DFT results

Formula & Space group & Case & Theory & Work function [eV] & experiment \\
\hline
hafnium manganese silicide Hf2Mn3Si & #194 & (0001) face & DFT (r2SCAN) & 3.62 & - \\
CsCl-type TiBe & - & (3 1 0) face & DFT (r2SCAN) & 3.87 & - \\
LaSbS & #11 & (1 1 0) face & r2SCAN+rVV10 & 3.90 & - \\
NiTe2 (nickel ditelluride) & #58 & (2 1 0) face, nonmagnetic calculation & r2SCAN+rVV10 & 4.84 & NiTe2 (P-3m1): work function = 4.5 eV (single crystal, (0001) face, 300 K, low-energy cutoff in two-photon photoemission) \\
Fe3Rh & Fm-3m & (110) surface & DFT (r2SCAN) & 4.74 & - \\
Mn-Pd-Pt compound Mn2PdPt & #65 & (2 0 1) face & DFT (r2SCAN) & 4.30 & - \\
chromium iridium oxide Cr2IrO6 & #136 & (2 1 1) face & DFT (r2SCAN) & 6.07 & - \\
strontium copper oxide Sr2Cu2O5 & #55 & (0 1 0) face & DFT (r2SCAN) & 5.71 & - \\
millerite (NiS) & R3m & (11-20) surface & DFT (r2SCAN) & 5.59 & - \\
Mn-Pb compound Mn3Pb & #63 & (1 1 0) face & DFT (r2SCAN) & 4.09 & - \\
cobalt molybdenum nitride CoMoN2 & #194 & (10-10) face, nonmagnetic calculation & DFT-PBEsol & 4.52 & - \\
Mn-Fe-Co compound Mn2Fe2Co & #166 & (12-35) face & DFT (r2SCAN) & 4.01 & - \\